How well do first-principles methods describe wolframite InTaO4 (P2/c)?

### Bulk modulus
| source | value | notes |
|---|---|---|
| r2SCAN | 190 GPa | calculated |
| PET-OMat, Reuss's bound at 300 K, on a structure that the potential relaxed and DFT didn't | 162 GPa | calculated |
| LDA | 193 GPa | calculated |
| rev-vdW-DF2 | 175 GPa | calculated |
| HSE06+D3 | 199 GPa | calculated |
| PBE0 | 193 GPa | calculated |
| AM05 | 178 GPa | calculated |
| HSE06 | 192 GPa | calculated |
| vdW-DF-cx | 178 GPa | calculated |
| PBE | 168 GPa | calculated |
| r²SCAN+rVV10 | 193 GPa | calculated |
| vdW-DF3-opt2 | 176 GPa | calculated |
| PBE+D3 | 173 GPa | calculated |
| PBEsol | 181.1 GPa | calculated |
| experiment | 179 GPa | wolframite |

### Volume
| source | value | notes |
|---|---|---|
| PW91 | 12.57 Å³/atom | calculated |
| LDA | 11.73 Å³/atom | calculated |
| PBE+D3 | 12.27 Å³/atom | calculated |
| PBE | 12.48 Å³/atom | calculated |
| MS0 | 12.17 Å³/atom | calculated |
| MACE-MPA-0+D3(BJ) (machine-learned potential) | 12.33 Å³/atom | calculated |
| PBEsol | 12.11 Å³/atom | calculated |
| PBE0 | 12.06 Å³/atom | calculated |
| revTPSS | 12.21 Å³/atom | calculated |
| mBEEF | 12.16 Å³/atom | calculated |
| r2SCAN | 12.09 Å³/atom | calculated |
| rVV10 | 12.59 Å³/atom | calculated |
| r²SCAN+D3(BJ)-ATM | 12.03 Å³/atom | calculated |
| PET-OMAD-S (machine-learned potential) | 12.09 Å³/atom | calculated |
| experiment | 11.98 Å³/atom | diffraction |

### Highest zone-center phonon (calculated without LO-TO splitting)
| source | value | notes |
|---|---|---|
| PBEsol | 803.9 cm⁻¹ | calculated |
| r²SCANh | 835 cm⁻¹ | calculated |
| HSE06 | 831 cm⁻¹ | calculated |
| PBE | 779.5 cm⁻¹ | calculated |
| PET-OMat-S (machine-learned potential) | 781.4 cm⁻¹ | calculated |
| HSE12s | 852.6 cm⁻¹ | calculated |
| r2SCAN | 820.4 cm⁻¹ | calculated |
| CHGNet 0.3.0 (machine-learned potential) | 741.5 cm⁻¹ | calculated |
| PET-OMAD-S (machine-learned potential) | 796.1 cm⁻¹ | calculated |
| experiment | 829 cm⁻¹ | powder, Raman scattering |